Calculated properties

1. tetragonal CrCsF3 (I4/mcm, no. 140): hybrid DFT (HSE06) calculated VBM–CBM gap 4.29 eV
2. monoclinic CuFeO5S (C2/c, no. 15): r2SCAN+U E_form -1.37 eV/atom
3. Cs2NiPt2Se4 (Fmmm): r2SCAN+rVV10 E_form -0.81 eV/atom
4. tetragonal BaBr4Cs2 (I-42d, no. 122): r2SCAN+rVV10 volume per atom 38.4 Å³ per atom
5. monoclinic AlO8Sb3 (C2, no. 5): r2SCANh E_form -1.75 eV/atom
6. tetragonal CoGdGe3 (I4mm, no. 107): DFT (r2SCAN) G-modulus 55.6 GPa, modulus of elasticity 142 GPa
7. tetragonal CsFI (I4/mmm, no. 139): r2SCAN+rVV10 magnetic moment 0.00 Bohr magnetons per atom
8. Ba2LaSc2NbO9 (P321), no spin: DFT (r2SCAN) crystal density 5.95 g/cc, E_coh per atom 6.73 eV/atom
9. Ba2Pt (P-3m1): r2SCAN+rVV10 magnetic moment 0.00 Bohr magnetons per atom
10. AgZr3Se6 (P-31m): r2SCAN+rVV10 calculated VBM–CBM gap 0.00 eV
11. cubic DyTl (Pm-3m, no. 221): DFT-PBE (remark: 4f moments left out) magnetic moment 0.00 Bohr magnetons per atom
12. LiTaMoO6 (R3): DFT (r2SCAN) crystal density 6.06 g/cc, E_hull (compound itself excluded from the hull) 41 meV/atom, E_coh per atom 6.11 eV/atom
13. tetragonal AgCd2H2Rh (P4/mmm, no. 123): DFT (r2SCAN) G-modulus 35 GPa, modulus of elasticity 95 GPa
14. monoclinic Ca2CuS4Y (C2/m, no. 12): DFT (r2SCAN) calculated VBM–CBM gap 1.17 eV
15. hexagonal CsCH3 (P63mc, no. 186), start: HSE06: derived from G₀W₀@HSE06 band gap increase from HSE06 to G0W0 1.57 eV
16. orthorhombic BaCdNa2P2 (Pmc21, no. 26): r2SCAN+rVV10 G-modulus 16 GPa, modulus of elasticity 42 GPa
17. cubic Ba2O6PaY (Fm-3m, no. 225): DFT (r2SCAN) magnetic moment 0.00 Bohr magnetons per atom
18. Hg3(AsO4)I (Pc): DFT (r2SCAN) crystal density 8.86 g/cc, E_hull (compound itself excluded from the hull) 41 meV/atom, E_coh per atom 2.61 eV/atom
19. alpha-F4PbSn: hybrid DFT (HSE06) calculated smallest direct band-gap energy Eg,dir 4.38 eV; vs experimental value: F4PbSn (fluorite, Fm-3m): band gap 3.5 eV (quenched to room temperature)
20. monoclinic LaSe2 (P21/c, no. 14): G₀W₀@r2SCAN (with r2SCAN's spin-orbit coupling added) calculated direct bandgap Eg,dir (G0W0 with SOC) 1.46 eV, calculated G0W0+SOC direct–fundamental gap difference 0.64 eV
21. quadruple perovskite CaCu3Mn4O12 (Im-3, no. 204): DFT-PBE maximum atomic magnetic moment μ_max 2.25 Bohr magnetons, μ_0M_s 0.55 T, energy of the lowest non-ferromagnetic order relative to the ferromagnetic state 23 meV per magnetic atom
22. Tl2Hg3Ge2Te8 (C2): hybrid DFT (HSE06) calculated VBM–CBM gap 1.18 eV
23. KBeP (C2/m): r2SCAN+rVV10 G-modulus 17 GPa, modulus of elasticity 43 GPa
24. hexagonal CLa5Sn3 (P63/mcm, no. 193): DFT (r2SCAN) volume per atom 30.6 Å³ per atom
25. monoclinic KO12P4Pr (P21, no. 4): DFT (r2SCAN) G-modulus 35 GPa, modulus of elasticity 85 GPa
26. cubic Ca2HgSi (Fm-3m, no. 225): DFT (r2SCAN) crystal density 5.15 g/cc, E_hull (compound itself excluded from the hull) 72 meV/atom, E_coh per atom 2.86 eV/atom, density of states at the Fermi energy 0.062 per eV per atom
27. CoNiAlSi (P21): DFT-PBE crystal density 6.19 g/cc, E_hull (compound itself excluded from the hull) 28 meV/atom, E_coh per atom 5.04 eV/atom, density of states at the Fermi energy 0.22 per eV per atom
28. cubic Co3Hf (Pm-3m, no. 221): a learned potential, on a structure that the potential relaxed and DFT didn't volume of the MLFF-optimized structure without DFT optimization 12.86 Å³ per atom, MLIP formation energy (MLIP-relaxed structure, no DFT relaxation) -0.187 eV/atom, MLIP energy above competing phases (MLIP-relaxed structure, no DFT relaxation) 92 meV/atom
29. tetragonal B2C2Ce (I4/mcm, no. 140): DFT (r2SCAN) volume per atom 11.1 Å³ per atom; vs experimental value: B2C2Ce (P4/mbm): volume 11.22 Å³/atom (diffraction)
30. tetragonal CuO5Sr2Ti (P4/mmm, no. 123): DFT (r2SCAN) calculated smallest direct band-gap energy Eg,dir 1.53 eV
31. MgCoBO4 (Imma): r2SCAN+U magnetic moment 0.00 Bohr magnetons per atom
32. VReTcP (I-4): PBEsol, Reuss's bound at 300 K Reuss lower bound on the bulk modulus at room temperature from GGA-PBEsol 285.4 GPa